Calculated properties

- GaCu2ScO4 [P-3m1, trigonal], at 6 GPa: PBEsol volume per atom 11.3 Å³ per atom
- NbSi4C3Ge2 [P3m1, trigonal], at 3 GPa: GFN1-xTB (tight binding) volume per atom 13.7 Å³ per atom
- AsGa2N3 [Imm2, orthorhombic]: PBEsol volume per atom 12.6 Å³ per atom
- MoSi [P213]: PBE volume per atom 14.5 Å³ per atom
- RuCoNiSi6 [Imm2]: PBEsol volume per atom 13.4 Å³ per atom
- AuInS3 [C2/c, monoclinic], -2.4% biaxial strain in the (100) plane: PBE volume per atom 22.4 Å³ per atom
- VTaN2 [P3m1, trigonal], -3% biaxial strain in the (0001) plane: PBE volume per atom 11.5 Å³ per atom
- chalcopyrite CuGaSe2 [I-42d], at 6 GPa: PBEsol volume per atom 20.2 Å³ per atom [measured: CuGaSe2 (I-42d) at ambient pressure: volume = 21.76 Å³/atom (293 K, diffraction)]
- NiPd5Ge3 [Amm2, orthorhombic]: MACE-MPA-0 (machine-learned potential) volume per atom 15.0 Å³ per atom
- InSb-I, -1.5% biaxial strain in the (001) plane: PBEsol volume per atom 33.8 Å³ per atom [measured: unstrained InSb (F-43m): volume = 33.85 Å³/atom (diffraction)]
- WSiC2 [P3m1, trigonal]: PET-OMat-S (machine-learned potential) volume per atom 11.7 Å³ per atom
- L12 MnZn3 [Pm-3m]: PBEsol (remark: not the ground state) volume per atom 13.0 Å³ per atom [measured: volume = 14.38 Å³/atom (diffraction)]
- Pb3Co6YNd2 [P6_3/mmc, hexagonal]: PBE volume per atom 18.6 Å³ per atom
- NiCoFe [Amm2, orthorhombic], +3% biaxial strain in the (001) plane: MACE-MPA-0 (machine-learned potential) volume per atom 11.8 Å³ per atom
- Pt2PdNiSi4 [Pm], -2.4% biaxial strain in the (100) plane: PBE volume per atom 14.2 Å³ per atom
- Si-I: PBE volume per atom 20.5 Å³ per atom [measured: volume = 20.02 Å³/atom (300 K, diffraction)]
- D019 SnMg3: PET-OMat-S (machine-learned potential) volume per atom 22.7 Å³ per atom
- HfSi3C2Ge2 [P3m1, trigonal], at 12 GPa: PET-OMat-S (machine-learned potential) volume per atom 13.9 Å³ per atom
- MoWO6 [P4mm, tetragonal], at 3 GPa: PBE volume per atom 14.1 Å³ per atom
- CdMgSSe [P3m1, trigonal], -1.2% biaxial strain in the (10-10) plane: PBE volume per atom 26.0 Å³ per atom
- InPd2 [P6_3/mmc, hexagonal], at 6 GPa: PBE volume per atom 16.5 Å³ per atom
- In4Sb3Bi [Pmm2, orthorhombic]: MACE-MPA-0 (machine-learned potential) volume per atom 36.9 Å³ per atom
- InGaN2 [P-4m2, tetragonal]: r2SCAN volume per atom 13.4 Å³ per atom
- AuAgLa [P-6m2, hexagonal]: vdW-DF volume per atom 26.0 Å³ per atom